Computed values

[HSE06+D3] SO2 in Pmc21 (remark: without LO-TO splitting): maximum zone-center phonon frequency (no LO-TO splitting) = 1262 1/cm [expt.: SO2 (Aea2): highest zone-centre phonon = 1322 cm⁻¹ (infrared absorption)]
[HSEsol] L21 YPd2Sn, at 2.5 GPa: density of states within about 0.2 eV of the Fermi energy = 0.395 states/eV per atom, ⟨vF⟩ = 6.317 10⁵ m/s
[PBEsol+DMFT] hexagonal TaMo2AlB8 in P6/mmm: maximum long-time d-shell magnetic moment in the paramagnetic phase = 0.125 μB, largest instantaneous d-shell moment m_inst = 1.737 μB, mass enhancement factor = 1.080
[HSEsol] trigonal Ti5VC6 in P-3m1: density of states within about 0.4 eV of the Fermi energy = 0.168 states/eV per atom
[PBEsol] rock-salt LiCl in Fm-3m: cell volume per atom = 16.2 Å³ per atom [expt.: volume = 17.00 Å³/atom (diffraction)]
[HSE06] Cs3TeO3F3 in R3: calculated minimum vertical band gap = 4.781 eV
[PET-OMAD-S (machine-learned potential)] tetragonal Sc2HfInC in P4/mmm: compression modulus = 112 GPa
[r2SCAN] CrB-type VB in Cmcm, -2.4% uniaxial strain along [010]: density of states within about 0.2 eV of the Fermi energy = 0.277 states/eV per atom, ⟨vF⟩ = 4.035 10⁵ m/s, E(ε) − E(0) = 11.05 meV/atom, uniaxial tensile stress (negative in compression) = -16.82 GPa
[PBEsol] monoclinic Ag2Pd2Ni in P2/m: mean nearest-neighbour (NN) distance of palladium for a coordination number of 12 = 2.759 Å, mean nearest-neighbour (NN) distance of silver for a coordination number of 12 = 2.761 Å
[r2SCAN] TiNiCu in I4mm: density of states within about 0.2 eV of the Fermi energy = 0.425 states/eV per atom, ⟨vF⟩ = 3.835 10⁵ m/s
[PBEsol] monoclinic ordered In0.25Ga0.75P0.5As0.5 in Pm: cell volume per atom = 22.6 Å³ per atom
[HLE16] rhombohedral CaHgCl2 in R-3m: calculated minimum vertical band gap = 3.297 eV
[HSE06] tetragonal Li4CuSi in P4/mmm: calculated bandgap energy = 0.00 eV
[vdW-DF3-opt1] tetragonal NaLiAg2HfS4 in P-42m (remark: doubtful): harmonic mean of the directional hole effective masses = 0.913 m0, frequency of the highest optical mode at Γ in the computed cell = 447.8 1/cm
[rVV10] ZrSn2S3Se3 in P3m1: calculated minimum vertical band gap = 0.523 eV
[PBEsol] TaHfW3 in I4mm: elastic modulus C33 = 343.4 GPa, elastic modulus C44 = 83.34 GPa, orientationally averaged unscreened plasma frequency = 6.623 eV, Drude ħω_p (ab-plane component) = 7.199 eV, orientationally averaged ρλ figure of merit = 7.101 10⁻¹⁶ Ω m², basal-plane ρλ = 5.921 10⁻¹⁶ Ω m²
[r2SCAN] trigonal MgCd3Hg2S6 in P3m1: lowest q = 0 optical phonon frequency ν_opt (minus sign if imaginary) = 20.31 1/cm
[r2SCAN] trigonal CaMn2P2 in P-3m1, -1.5% uniaxial strain along [0001] (remark: without LO-TO splitting): maximum zone-center phonon frequency (no LO-TO splitting) = 364 1/cm
[HISS] trigonal Pt4ZrS5Se5 in P3m1: calculated minimum vertical band gap = 1.475 eV
[HSE06] trigonal YIrCoO6 in P312 (remark: not the ground state; doubtful): calculated bandgap energy = 1.24 eV
[rVV10] SnPtS2Se2 in C2/m: heat of formation = -0.39 eV per atom
[MACE-MPA-0+D3(BJ) (machine-learned potential)] rhombohedral InBPSb in R3m, -1.5% uniaxial strain along [0001]: cell volume per atom = 21.4 Å³ per atom
[SOGGA] trigonal ordered HfSe1.5Te0.5 in P3m1, -1.5% uniaxial strain along [1-100]: calculated bandgap energy = 0.00 eV
[AM05] V2AlC in R-3m: density of states within about 0.2 eV of the Fermi energy = 0.812 states/eV per atom, ⟨vF⟩ = 2.494 10⁵ m/s
[r2SCAN] orthorhombic CsAuS in Cmcm: cell volume per atom = 34.0 Å³ per atom
[LDA] hexagonal TiCoGe in P-62m: magnetization M = 0.06 μB per atom
[HSE06] Ba2Zn3 in R-3m: compression modulus = 21 GPa
[HSE06] hexagonal HfMgB4 in P6/mmm, 1 + 1 superlattice (remark: doubtful: it includes the strain energy of another functional's geometry): heat of formation = -0.57 eV per atom
[HSE06] orthorhombic BeCd4Se3Te2 in Imm2, at 2 GPa: unit cell dimension a = 4.212 Å, lattice parameter b = 4.250 Å, unit cell dimension c = 30.88 Å, mass density = 5.713 g/cm^3, mean nearest-neighbor separation = 2.583 Å, d_min(Te–first shell) = 2.468 Å
[optPBE-vdW] orthorhombic K2Ag4BiAs in Pmm2: cell volume per atom = 28.5 Å³ per atom
[r2SCAN] tetragonal BaWO4: mass density = 6.332 g/cm^3, mean nearest-neighbor separation = 1.944 Å, unit cell dimension a = 5.644 Å, unit cell dimension c = 12.68 Å, mean nearest-neighbour (NN) distance of barium for a coordination number of 8 = 2.768 Å [expt.: density = 6.35 g/cm³ (tetragonal), a = 5.604, c = 12.708 Å (X-ray powder diffraction)]
[PBEsol+D3(BJ)] orthorhombic Cu2SiS3 in Cmc2_1, -2% biaxial strain in the (001) plane: calculated bandgap energy = 1.20 eV [expt.: unstrained Cu2SiS3 (Cc): band gap = 2.56 eV (powder)]